Computed values

- orthorhombic lithium tetrafluoroborate (Cmcm, no. 63): DD-RSH-CAM theoretical energy gap 16.57 eV
- tetragonal Co3Ga2RhV2 (P-4m2, no. 115): PBE magnetization M 0.50 Bohr magnetons per atom
- triclinic Ca2Hf5O12 (P1, no. 1): PBE atomic volume 12.8 A^3/atom
- UAlSi (P6/mmm): PBE largest site-resolved magnetic moment 2.00 μ_B, volume magnetization μ_0M 0.00 T, absolute spin polarisation at the Fermi level 0.0 %, energy gain of the FM state over the most stable alternative spin configuration -4 meV per magnetic atom
- tetragonal CdEr2Ge2 (P4/mbm, no. 127): r2SCAN (remark: 4f moments left out) magnetization M 0.00 Bohr magnetons per atom
- rhombohedral Rh17Sm2 (R-3m, no. 166): PBE shear modulus 75 GPa, Young's modulus (Y) 200 GPa
- rhombohedral Br6CuNb (R-3, no. 148): r²SCAN+D4 volumetric mass density 5.02 g/cm3, energy relative to competing phases 41 meV per atom
- LaB4 (P4/mbm): PBE magnetization M 0.00 Bohr magnetons per atom
- orthorhombic BrCl3Re (Immm, no. 71): r²SCAN+rVV10 atomic volume 23.7 A^3/atom
- tetragonal GeLaLiO4 (I-4, no. 82): PBE atomic volume 13.3 A^3/atom
- trigonal AcCl6Lu (P312, no. 149): r²SCAN+rVV10 atomic volume 33.5 A^3/atom
- tetragonal AgCsTe (I4/mmm, no. 139): HSE06 theoretical energy gap 2.21 eV
- rhombohedral IrNV3 (R-3c, no. 167): r2SCAN volumetric mass density 10.07 g/cm3, atomisation energy per atom 6.02 eV/atom, density of states at the Fermi energy 0.883 per eV per atom
- cubic Au3Sb4Y3 (I-43d, no. 220): r2SCAN atomic volume 24.3 A^3/atom [expt.: volume = 23.66 Å³/atom (diffraction)]
- monoclinic BiBrCaO2 (P21/m, no. 11): r2SCAN theoretical energy gap 3.92 eV
- rhombohedral europium oxychloride (R-3m, no. 166): PBEsol f → unoccupied band transition energy within Hubbard-I 8.1 eV